Q: What does r2SCAN give for CoPdSb (P4/nmm)?
A: The volume per atom is 16.0 A^3/atom.

Task: estimate the r2SCAN+rVV10 result for Rb3K2AuP2 (R-3m).
Answer: volume per atom 31.2 A^3/atom

Q: What does r2SCAN give for PdPtZn (Cmcm)?
A: The volume per atom is 14.3 A^3/atom.

Q: What does r2SCAN+rVV10 give for NaAl2Br8 (C2/m)?
A: The volume per atom is 31.7 A^3/atom.

Q: What does r2SCAN+rVV10 give for C14H16B2FeO4 (C2/m)?
A: The volume per atom is 8.6 A^3/atom.
Measurements on C14H16B2FeO4 (C2/m) find a volume of 9.13 Å³/atom (150 K, diffraction).

Q: What does r2SCAN give for Y2Co2SnC (Immm)?
A: The volume per atom is 18.1 A^3/atom.

Task: estimate the r2SCAN result for Ba2Pd3AuIn4 (P-4m2).
Answer: volume per atom 25.2 A^3/atom

Task: estimate the r2SCAN result for Mn6Rh5Pd (Cmmm).
Answer: volume per atom 14.1 A^3/atom

Task: estimate the r2SCAN result for TaNbPtAu (P4mm).
Answer: volume per atom 17.2 A^3/atom

Task: estimate the r2SCAN result for RbAg2F4 (C2/c).
Answer: volume per atom 17.2 A^3/atom

Task: estimate the r2SCAN result for YMgCu2 (Fm-3m).
Answer: volume per atom 18.1 A^3/atom

Q: What does r2SCAN give for Cu3(SeO3)2Cl2 (P-1)?
A: The volume per atom is 15.8 A^3/atom.
Experiment gives it a volume of 15.50 Å³/atom (diffraction).

Q: What does r2SCAN+U give for CaNi2O3(O2) (Pmmn)?
A: The volume per atom is 12.8 A^3/atom.

Task: estimate the r2SCAN+U result for SrCrF5 (C2/c).
Answer: volume per atom 15.7 A^3/atom

Task: estimate the r2SCAN+rVV10 result for C10H20O4 (P-1).
Answer: volume per atom 7.6 A^3/atom

Task: estimate the r2SCAN+U result for Rb2KCoF6 (C2/m).
Answer: volume per atom 17.1 A^3/atom